Calculated properties

When vanadium monoselenide [Cmcm, no. 63] is calculated with r2SCAN, the volume is 18.5 Å³ per atom. Experimentally, VSe (P63/mmc) has a volume of 16.59 Å³/atom (diffraction).
When Nb4MoSi3C8 [P3m1] (+1.6% biaxial strain in the (0001) plane) is calculated with PBEsol, the volume is 12.7 Å³ per atom.
When orthorhombic AgCNS [Pnnm, no. 58] (+1% uniaxial strain along [001]) is calculated with PET-MAD-S 1.6 (machine-learned potential), the volume is 20.3 Å³ per atom. In the lab, unstrained AgCNS (Pnnm) shows a volume of 20.16 Å³/atom (diffraction).
We ran SevenNet-0 (machine-learned potential) on CrBiO₃ [Pm-3m, no. 221] (remark: not the ground state) and found that its volume is 12.1 Å³ per atom. Experiment gives CrBiO3 (C2/c) a volume of 11.77 Å³/atom (80 K, diffraction).
When AgAlSnS₄ [C2, no. 5] is calculated with r2SCAN, the volume is 23.9 Å³ per atom.
We ran PBEsol on MgScIr4 [F-43m] (-0.5% uniaxial strain along [111]) and found that its volume is 16.2 Å³ per atom.
When CH3SiNO [Pnma] (+2% biaxial strain in the (001) plane) is calculated with CHGNet 0.3.0+D3(BJ) (machine-learned potential) (remark: doubtful: it relaxed to a cell whose proportions differ from the given one's by over 8%), the volume is 13.6 Å³ per atom.
We ran PBEsol on Zn4SSe2Te [P-4m2] and found that its volume is 22.9 Å³ per atom.
We ran HSE06 on Sn4Hg2S3Te3 [Pm] and found that its volume is 29.8 Å³ per atom.
When AsCl5 [C2/m] is calculated with r2SCAN+D3(BJ), the volume is 26.1 Å³ per atom.
We ran PET-OMat-S (machine-learned potential) on Ba₃Pd₂Ag₂ [Immm, no. 71] and found that its volume is 31.4 Å³ per atom.
We ran optB88-vdW on MgZrTe₂ [P6₃/mmc, no. 194] and found that its volume is 26.0 Å³ per atom.